DFT results

Na3VO4 (I-42m), at 4 gigapascals
functional: DFT-PBE
lattice constant a: 4.944 Å
lattice constant c: 9.361 Å
density: 2.669 g/cm³
mean distance to the nearest neighbour: 1.925 Å
mean distance from the Na site to its 4 nearest neighbours: 2.258 Å
experiment: Na3VO4 (cubic) at ambient pressure: density 2.722 g/cm³

La2Co3Cu3 (Pmmm)
functional: DFT-PBEsol
remark: doubtful: it includes the strain energy of another functional's geometry
energy of formation: 0.23 eV/atom

Ga2AlN3 (Cmc21)
functional: HSE06@PBE
calculated band gap: 3.97 eV
experiment: Ga2AlN3 (alloy, P63mc): band gap 4.09 eV (film, photoluminescence peak)

Ge2As2Te5 (P-3m1), +3% uniaxial strain along [11-20], other dimensions held
functional: PBE0@PBE
remark: doubtful: the step to a band edge, which was taken from another method's bands, may not hold here
calculated band gap: 0.98 eV

CaBe2Ge2-type SrPt2As2
functional: MACE-MPA-0 (machine-learned potential)
energy of formation: -0.77 eV/atom

FeB2 (Pnma), (010) biaxial strain, ε = +1%
functional: GLLB-SC
calculated smallest direct gap: 0.951 eV

Mg3ZnO4 (Cmmm), (001) biaxial strain, ε = +1.2%
functional: DFT-PBEsol
remark: without LO-TO splitting
top optical phonon: 544 cm-1

CdHgSTe (P3m1), uniaxial strain ∥ [0001]: -0.5%
functional: r2SCAN+SOC
volume: 30.2 Å³/atom

Ni2InSb (P2_1), at 12 gigapascals
functional: DFT (LDA)
volume: 14.5 Å³/atom

KNbO3 (P4mm)
functional: DFT-PBEsol
energy of formation: -2.64 eV/atom
experiment: KNbO3 (orthorhombic perovskite, Amm2): formation enthalpy -1336 kJ/mol, or -2.769 eV/atom (powder, 298 K, oxide melt solution calorimetry with thermochemical cycle)

Cu3InAlO6 (R3m)
functional: SevenNet-l3i5 (machine-learned potential)
elastic constant C44: 8.74 GPa
Poisson's ratio (Hill average): 0.441
longitudinal speed of sound in a polycrystal: 5.612 km/s
transverse speed of sound in a polycrystal: 1.823 km/s
elastic Debye temperature: 272.1 K

ZnAl7 (P4/mmm)
functional: DFT-PBEsol
calculated band gap: 0.00 eV

Te (Pm-3m), (001) biaxial strain, ε = -1%
functional: DFT (LDA)
density of states within about 0.2 eV of the Fermi level: 0.539 states/eV per atom
mean Fermi velocity: 16.10 10⁵ m/s
energy relative to the unstrained cell: 2.541 meV/atom
mean in-plane stress, positive in tension: -1.402 GPa

TiHfCN (Cm), uniaxial strain ∥ [010]: -1.5%
functional: DFT-PBEsol
volume: 10.7 Å³/atom

Sc2O3 (R3m), uniaxial strain ∥ [11-20]: +1.2%
functional: rigid-ion Morse (force field)
volume: 12.7 Å³/atom
experiment: unstrained Sc2O3 (Ia-3): volume 11.96 Å³/atom (diffraction)

Al2AsSb (P-4m2), (001) biaxial strain, ε = +1%
functional: DFT-PBE
volume: 27.1 Å³/atom